Computed values

crystal	symmetry	system	method	remark	ω_max(Γ) [cm^-1]	experiment
tetragonal SrSc2ZrO6	No. 123	-	rigid-ion Morse (force field)	without LO-TO splitting	972	-
tetragonal Ge9Si	No. 119	[001]–[100] shear strain: +3.6%	PET-MAD-S 1.6 (machine-learned potential)	without LO-TO splitting	389	-
tetragonal Hf2VN3	No. 139	-	PET-OMat-S (machine-learned potential)	without LO-TO splitting	655	-
hexagonal AgCuAl2	No. 187	-	PBE	without LO-TO splitting	275	-
trigonal MgGeZnO3	No. 156	using the MgCdZnO3 cell parameters	PBEsol	without LO-TO splitting	601	-
monoclinic In7AlN8	No. 8	-	GFN1-xTB (tight binding)	without LO-TO splitting	458	-
tetragonal platinum(II) sulfide (PtS)	No. 131	under biaxial strain of +0.75% in the (001) plane	GFN1-xTB (tight binding)	doubtful: it relaxed to a cell whose proportions differ from the given one's by over 8%; without LO-TO splitting	372	-
monoclinic MgCdZn2Te4	No. 6	-	PET-MAD-S 1.6+D3(BJ) (machine-learned potential)	without LO-TO splitting	271	-
CsCl-type cobalt monosilicide	-	external pressure of 1.5 GPa	PBEsol	without LO-TO splitting	289	CoSi (B20 cubic, P213) at ambient pressure: highest zone-centre phonon 423.4 cm⁻¹ (single crystal, 40 K, inelastic neutron scattering)
hexagonal tungsten disulfide (WS2)	No. 194	-	vdW-DF-cx	without LO-TO splitting	434	highest zone-centre phonon 438 cm⁻¹ (at 300 K, by infrared reflectance, on a pressed pellet)
tetragonal SnGeO2	No. 129	-	rev-vdW-DF2	without LO-TO splitting	523	-
wurtzite AlP	P63mc	-	LDA	without LO-TO splitting	438	-